A (100)-oriented surface of AlAg₂Co₃ (C2/m) (4.1 Å thick layer) was studied in PBEsol+SOC, where its electronic density of states near the Fermi level (within about 0.2 eV) equals 1.382 states/eV per atom, its maximum local spin moment equals 1.700 μ_B and its maximum absolute local orbital moment equals 0.153 μ_B.
Within r2SCAN+D3(BJ)+SOC, the (11-20) surface of MgHg2ZnS4 (R3m) (10.1 Å film) (remark: doubtful: it includes the strain energy of another functional's geometry) is found to have a surface energy per unit area of 0.50 J/m².
The (001) surface of Sc2InN (Cmcm) (9.0 Å film) was studied in AM05, where its E_vac − E_F equals 3.08 eV.
Within vdW-DF-cx, Co2NiAu6Ga6 (R3) (remark: doubtful: it includes the strain energy of another functional's geometry) is found to have an E_f of -0.03 eV per atom.
Within r2SCAN meta-GGA, a (100)-oriented surface of PtCaSiGe₂ (I4mm) (17.4 Å thick layer) is found to have an E_vac − E_F of 4.15 eV.
Within SevenNet-0 (machine-learned potential), a (001)-oriented surface of MoTi₂Ge₆ (C222) (20.1 Å thick layer) is found to have a surface energy per unit area of 0.86 J/m².
Within r2SCAN+rVV10, the Cu_Si defect (site 2 of 3) in Fe₁₁Si₅ (Pm3̄m) (site fraction 1/10) (remark: doubtful: the cells may be in different spin or electronic states, so their differences needn't come from the stated change) is found to have a DOS spin polarization near E_F of -34.66 % and a net spin magnetization integrated over the cell of 43.61 μ_B.
A (001)-oriented surface of InMgSr₃ (Cmcm) (5.8 Å thick layer) was studied in DFT-LDA, where its electronic density of states near the Fermi level (within about 0.2 eV) equals 0.820 states/eV per atom.
Within r2SCAN meta-GGA, the (11-20) surface of K4CdBi2 (R-3m) (9.1 Å film) is found to have an ionization potential (IP) of 3.11 eV.
Within r2SCAN+rVV10, the Fe_Se defect (site 1 of 2) in β-selenium dioxide (x_Fe = 6.25%) is found to have an average of the 3 shortest interatomic distances from the doping site of 1.863 Å and a change in average atomic volume of 0.244 %.
CuLaBaO₄ (Fmm2) was studied in SevenNet-l3i5 (machine-learned potential), where its atomic volume equals 14.5 Å³ per atom.
Ge₆Si₅C (Pm) was studied in DFT (PBEsol), where its electronic density of states near the Fermi level (within about 0.4 eV) equals 0.085 states/eV per atom.
A (100)-oriented surface of Al₂In₃AsSb₄ (C2) (5.0 Å thick layer) was studied in DFT (PBEsol), where its surface energy per unit area equals 0.73 J/m².
A (100)-oriented surface of In₃Ru (P4₂/mnm) (17.5 Å thick layer) was studied in HSE06 hybrid DFT (remark: doubtful), where its E_vac − E_F equals 3.87 eV.
A (110)-oriented surface of ZnCa₄Ba (P4/mmm) (5.4 Å thick layer) was studied in HSE06 hybrid DFT (remark: doubtful: it includes the strain energy of another functional's geometry), where its surface energy per unit area equals 0.41 J/m².
Within r2SCAN+SOC, a neutral Pd-on-La antisite in La3IrPd2Sn3 (P-62m) (27-atom cell) is found to have an electronic density of states near the Fermi level (within about 0.4 eV) of 0.492 states/eV per atom.
Within r2SCAN meta-GGA, a (001)-oriented surface of BiPdMg₄ (C2/c) (7.9 Å thick layer) is found to have an E_vac − E_F of 3.85 eV.
Within HSE06 hybrid DFT, a (010)-oriented surface of Ga₂InAsSb₂ (Imm2) (12.9 Å thick layer) is found to have an ionization potential (IP) of 5.02 eV.
Within HSE12, the Ta_In defect in WZ indium arsenide (site fraction 1/18) (remark: doubtful: a hybrid seldom loses a moment, so this one has probably kept a false state from its start) is found to have a theoretical largest energy gap near the Fermi level of 0.804 eV, a net spin magnetization integrated over the cell of 0.000 μ_B and a maximum local spin moment of 0.000 μ_B. In experiments on InAs (wurtzite, P63mc), the band gap is 0.44 eV (nanostructure, 300 K, polarized photocurrent spectroscopy).
The Sn_Pb defect in PbMgBr₄ (P2/m) (site fraction 1/4) was studied in r2SCAN+rVV10, where its energy of substitution equals 0.68 eV.
Within DFT-LDA, a (110)-oriented surface of AgPdZrMg (F4̄3m) (13.9 Å thick layer) is found to have an electronic density of states near the Fermi level (within about 0.2 eV) of 0.668 states/eV per atom.
Within HSE06 hybrid DFT, the Se_Sb defect (next to 1 Ga and 3 In) in Ga₃In₂PSb₄ (Cm) (site fraction 1/12) is found to have a theoretical energy gap between occupied and unoccupied states of 0.000 eV.
Nb₆Mg₃O₁₁ (P3̄m1) was studied in PBEsol+DMFT, where its maximum long-time d-shell magnetic moment in the paramagnetic phase equals 0.000 μ_B and its largest instantaneous d-shell moment m_inst equals 1.512 μ_B.
Within r2SCAN meta-GGA, the Va_Sb (q = 0) defect (site 2 of 2) in Mg₂NaCsSb₂ (P4mm) (24-atom cell, chemical potentials of the pure elements) is found to have a formation energy of 3.37 eV.